Simulation summary

Crystal & Symmetry & System & Method & Remark & Result & lab value \\
\hline
intermetallic NbNi₆Ga & P4/mmm & - & r2SCAN meta-GGA & - & ΔE_f -0.30 eV atom⁻¹ & - \\
intermetallic Ta₂W₃Ni & R-3m & - & rSCAN & doubtful: it includes the strain energy of another functional's geometry & ΔE_f 0.06 eV atom⁻¹ & - \\
PbO (lead oxide) & Pnma & P = 2 GPa & GLLB-SC & - & computed minimum direct band gap 3.260 eV & PbO (P4/nmm) at ambient pressure: smallest direct gap 2.84 eV (300 K, optical absorption) \\
BaAu₂P₂ (barium gold phosphide) & P2₁/m & - & HSE03+SOC & - & computed energy band gap 0.00 eV & - \\
Cr₃Si (chromium silicide) & Fm-3m & uniaxial [001] strain of -0.8% & r2SCAN meta-GGA & doubtful & lowest optical-branch frequency at the BZ center (negative for an imaginary mode) 216.1 cm-1 & - \\
intermetallic Ta₂Ti & I4/mmm & - & PET-OMAD-S (machine-learned potential) & - & G_Hill 23.02 GPa; aggregate Young's modulus Y (VRH) 65.61 GPa; single-crystal elastic constant C11 171.9 GPa; single-crystal elastic constant C12 124.6 GPa; single-crystal elastic constant C13 137.4 GPa; single-crystal elastic constant C33 177.2 GPa & - \\
BaZnAsI & R-3m & - & rVV10 & - & ΔE_f -1.14 eV atom⁻¹ & - \\
Be₃Zn₂Te₅ (beryllium zinc telluride) & R3m & - & vdW-DF2 & doubtful: it includes the strain energy of another functional's geometry & ΔE_f -0.37 eV atom⁻¹ & - \\